formula  space group  case  method  calculated energy band gap [eV]  observed
AgCNO  Cmcm  at 4 GPa  N12-SX  2.6  AgCNO (Cmcm) at ambient pressure: optical gap = 4.0 eV (optical)
Ni$_6$CuAgGa$_4$ intermetallic  I4/mmm  +3% biaxial strain in the (100) plane  HSE06  0.0  -
nickel monosilicide (NiSi)  C2/m  -  HISS  0.0  NiSi (Pnma): band gap = 0 eV (a metal, no gap)
MgRh$_4$Al$_3$ intermetallic  Cmmm  +1% biaxial strain in the (001) plane  r2SCAN  0.0  -
Hf$_3$Zr$_3$FeBi$_2$ intermetallic  P-62m  -  HSE06  0.0  -
tin tantalum titanium oxide (SnTa$_2$TiO$_8$)  P2/m  at 7.5 GPa  MS-PBEl  0.0  -
ruthenium nickel silicide (RuNiSi)  P4/nmm  on the lattice of PtNiSi  WC  0.0  -
wurtzite ZnO  P63mc  +2.25% shear strain between [11-20] and [1-100]  rSCAN  1.2  unstrained ZnO (P63mc): band gap = 3.37 eV (300 K)
sodium manganese tin selenide (Na$_2$MnSnSe$_4$)  I-4  +1.2% uniaxial strain along [001]  HSE06  2.2  -
Au$_2$CuS$_4$Sb  I-42m  -  LAK  0.0  -
Ir$_2$Ta intermetallic  Pnma  -  HSE06  0.0  -
ruthenium gallium chloride (RuGaCl$_6$)  R-3  +3% biaxial strain in the (0001) plane, other dimensions held  HSE06  1.7  -
BeCu$_2$GeS$_4$  C2  -  B3PW91  2.7  -
Ca3Ir2O6  R-3c  -  HSE06  2.7  -
InAlCl6  C2  -  DD-PBE0  6.6  -
AgHgPS$_4$  I-4  on the lattice of NaHgPS4  HSE06  2.1  unstrained AgHgPS4 (Pc): band gap = 2.63 eV (optical band gap)